Calculated properties

* Hg2GeSe4 (space group I-4): PBEsol atomic volume 26.1 Å^3/atom [measured: volume 25.87 Å³/atom (150 K, diffraction)]
* Cs2GeCl3I3 (space group R3m): PBE atomic volume 41.2 Å^3/atom
* rutile-type SiO2, at 1.5 GPa: LDA (remark: doubtful: it includes the strain energy of another functional's geometry) enthalpy relative to the Fd-3m phase -95.30 meV atom⁻¹
* InGaS2 (space group P-6m2): PBE0@PBE calculated band-gap energy 2.52 eV
* YNbO4 (space group P-4m2): MACE-MPA-0+D3(BJ) (machine-learned potential) (remark: without LO-TO splitting) highest-frequency Γ mode without LO–TO splitting 647 1/cm [measured: YNbO4 (M fergusonite (monoclinic), C2/c): highest zone-centre phonon 815 cm⁻¹ (powder, Raman-active modes only, Raman spectroscopy)]
* fluorite CaF2: SevenNet-0 (machine-learned potential) E_f -3.90 eV per atom [measured: formation enthalpy -1219.6 kJ/mol (fluorite, 298.15 K)]
* ScInN2 (space group Pm): PET-OMat-S (machine-learned potential) (remark: without LO-TO splitting) highest-frequency Γ mode without LO–TO splitting 583 1/cm
* GeSi3 (space group R3m), -1.2% biaxial strain in the (0001) plane: Tersoff (force field) energy difference ΔE with respect to the unstrained lattice 3.923 meV atom⁻¹, direction-averaged in-plane stress σip (positive for tension) -2.574 GPa
* MgZnAl4O8 (space group F-43m), +1.2% biaxial strain in the (001) plane: PBEsol ρ_calc 3.996 g/cm³, ⟨dNN⟩ 1.922 angstrom, minimum distance from Zn to its nearest neighbors 1.960 angstrom, maximum first-shell bond length around zinc 1.960 angstrom, strain along the (001) plane normal -1.378 %
* Pd2HgCoO4 (space group C2/m): revTPSS (remark: doubtful: it includes the strain energy of another functional's geometry) E_f -0.37 eV per atom
* Cu4V3SbO8 (space group C2/m): PBE+U E_f -1.65 eV per atom
* KSrHfBiO6 (space group F-43m): PBEsol lattice parameter along the a axis 8.254 angstrom, ρ_calc 7.209 g/cm³, ⟨dNN⟩ 2.223 angstrom
* PbPSe3 (space group P21/c): PBE atomic volume 27.4 Å^3/atom
* CdZnSn2O6 (space group R3): r2SCAN+D3(BJ) calculated band-gap energy 1.90 eV
* ZrSb2 (space group Fddd), -2.25% biaxial strain in the (100) plane, other dimensions held: PBE ⟨dNN⟩ 3.039 angstrom, minimum distance from Sb to its nearest neighbors 3.039 angstrom, maximum first-shell bond length around antimony 3.213 angstrom
* Hf2CS MAX phase: r2SCAN+rVV10 (remark: doubtful: it includes the strain energy of another functional's geometry) E_f -1.59 eV per atom
* MgZn4Se3Te2 (space group R3m), on the lattice of MgCd4Se3Te2: SCAN direction-averaged hole mass mh (harmonic mean) 0.283 m₀
* Al2SeS (space group R3m), at 3 GPa: r2SCAN+rVV10 direction-averaged hole mass mh (harmonic mean) 0.461 m₀
* Sc4YN5 (space group C2/m): PBEsol0 calculated band-gap energy 1.55 eV
* HfSSe (space group P3m1), -3% uniaxial strain along [0001]: MACE-MPA-0+D3(BJ) (machine-learned potential) (remark: without LO-TO splitting) highest-frequency Γ mode without LO–TO splitting 309 1/cm
* Ga8Se5S3 (space group P3m1): r2SCAN+D3(BJ)-ATM direction-averaged hole mass mh (harmonic mean) 0.392 m₀
* Sc2GaAlO6 (space group Cm), on the lattice of In2GaAlO6: PBEsol electron effective mass m* 0.49 m₀
* BaPd2Bi2 (space group P4/mmm): AM05 (remark: doubtful: it includes the strain energy of another functional's geometry) E_f -0.47 eV per atom
* SnPbCd2Zn4Te8 (space group Pm): r²SCAN atomic volume 32.7 Å^3/atom
* Sr4Bi2O (space group I4/mmm): SevenNet-l3i5 (machine-learned potential) (remark: without LO-TO splitting) highest-frequency Γ mode without LO–TO splitting 278 1/cm
* TiSiO4 (space group I41md), +0.75% biaxial strain in the (100) plane: GLLB-SC direction-averaged hole mass mh (harmonic mean) 1.915 m₀
* Ni7Al2Ge2 (space group P-6m2): vdW-DF (remark: doubtful: it includes the strain energy of another functional's geometry) E_f -0.28 eV per atom
* Cd3Zn2Se5 (space group R3m): PBEsol atomic volume 25.8 Å^3/atom
* SnSi9 (space group Imm2): GFN1-xTB (tight binding) atomic volume 22.7 Å^3/atom
* In2GaAlN4 (space group Pm): WC calculated lowest direct bandgap 0.828 eV
* Ag2CuSn (space group Pmm2), -2% biaxial strain in the (001) plane: PBE (remark: doubtful: the k-mesh, or the interpolation on it, may be too coarse) density of states within about 0.2 eV of the Fermi energy 0.301 states/eV per atom
* ScY2AlO6 (space group R3): LDA (remark: doubtful) electron effective mass m* 1.68 m₀